Simulation summary

Within DFT (r2SCAN), CrFe3 in Immm is found to have a magnetization of 1.34 T and a spin polarization P at the Fermi energy of -19 %.

Within DFT (r2SCAN), YFe2B2 in I4/mmm is found to have a magnetization of 0.57 T and a spin polarization P at the Fermi energy of -8 %.

K4U3MoO12 in I4/mmm was studied in r²SCAN+U, where its magnetization equals 0.15 T.

Cs3RbCr2Br9 in P-3m1 was studied in r²SCAN+U+rVV10, where its magnetization equals 0.16 T.

Within r²SCAN+U, CoPtF6 in P-31c is found to have a magnetization of 0.36 T.

ScFeGa in Imma was studied in DFT (r2SCAN), where its magnetization equals 0.41 T and its spin polarization P at the Fermi energy equals -23 %.

Rb2KVH6 in Fm-3m was studied in DFT (r2SCAN), where its magnetization equals 0.14 T.

Within DFT (r2SCAN), YTiAs in P4/nmm is found to have a magnetization of 0.12 T and a spin polarization P at the Fermi energy of -8 %.

MnNiIrAl in F-43m was studied in DFT (r2SCAN), where its magnetization equals 1.11 T and its spin polarization P at the Fermi energy equals 56 %.

Heusler Co2MnSb in Fm-3m was studied in DFT (r2SCAN), where its magnetization equals 1.31 T and its spin polarization P at the Fermi energy equals 100 %.

Within r²SCAN+U+rVV10, Li2AgMnBr6 in P1 is found to have a magnetization of 0.19 T and a spin polarization P at the Fermi energy of 100 %.

TiTaFe4 in F-43m was studied in DFT (r2SCAN), where its magnetization equals 1.06 T and its spin polarization P at the Fermi energy equals -11 %.

YSc6Mg in P-6m2 was studied in DFT (r2SCAN), where its magnetization equals 0.30 T and its spin polarization P at the Fermi energy equals 11 %.

Within DFT (r2SCAN), Ti3TaMn4 in Pmmm is found to have a magnetization of 0.26 T and a spin polarization P at the Fermi energy of -66 %.

Sc6Mg3O in R-3m was studied in DFT (r2SCAN), where its magnetization equals 0.24 T and its spin polarization P at the Fermi energy equals -14 %.

Ce2W2N5H in Amm2 was studied in DFT (r2SCAN), where its magnetization equals 0.16 T and its spin polarization P at the Fermi energy equals 60 %.

Chevrel-phase UMo6S8 was studied in DFT (r2SCAN), where its magnetization equals 0.092 T and its spin polarization P at the Fermi energy equals 48 %.

Within DFT (r2SCAN), Ti3Mn3GeSi2 in P-62m is found to have a magnetization of 0.67 T and a spin polarization P at the Fermi energy of 32 %.

Rb2KUF6 in P21/c was studied in r²SCAN+U, where its magnetization equals 0.17 T.

Co2NiRh5 in I4/mmm was studied in DFT (r2SCAN), where its magnetization equals 0.95 T and its spin polarization P at the Fermi energy equals -27 %.

Ni15Zn4Sn in P4/mmm was studied in DFT (r2SCAN), where its magnetization equals 0.32 T and its spin polarization P at the Fermi energy equals -60 %.

Within r²SCAN+U, RbMn(PO4)2 in P-1 is found to have a magnetization of 0.14 T.

RbBaZn2F8 in I-4 was studied in DFT (r2SCAN), where its magnetization equals 0.056 T and its spin polarization P at the Fermi energy equals -100 %.

Within r²SCAN+U, MgFeO3 in Pnma is found to have a magnetization of 0.98 T and a spin polarization P at the Fermi energy of 100 %.

Within DFT (r2SCAN), VPt12Sn3 in P4/mmm is found to have a magnetization of 0.058 T and a spin polarization P at the Fermi energy of 16 %.

MnFe2SnN in P4/mmm was studied in DFT (r2SCAN), where its magnetization equals 0.32 T and its spin polarization P at the Fermi energy equals -34 %.

SrVOSe2 in C2/m was studied in DFT (r2SCAN), where its magnetization equals 0.13 T and its spin polarization P at the Fermi energy equals 80 %.

Fe7O2F14 in P-1 was studied in r²SCAN+U, where its magnetization equals 0.48 T.

Within DFT (r2SCAN), EuZnGe in P63/mmc is found to have a magnetization of 1.20 T and a spin polarization P at the Fermi energy of 94 %. Experiment gives EuZnGe (P63/mmc) a saturation moment per atom of 2.333 μB (hexagonal ZrBeSi-type, single crystal, in a saturating field, 1.8 K, SQUID magnetometry).

Cu2CoGa in P4/mmm was studied in DFT (r2SCAN), where its magnetization equals 0.42 T and its spin polarization P at the Fermi energy equals 30 %.

FePd14Pt in Amm2 was studied in DFT (r2SCAN), where its magnetization equals 0.45 T and its spin polarization P at the Fermi energy equals -72 %.

Sc2Zn3Sn in Fmmm was studied in DFT (r2SCAN), where its magnetization equals 0.035 T and its spin polarization P at the Fermi energy equals -6 %.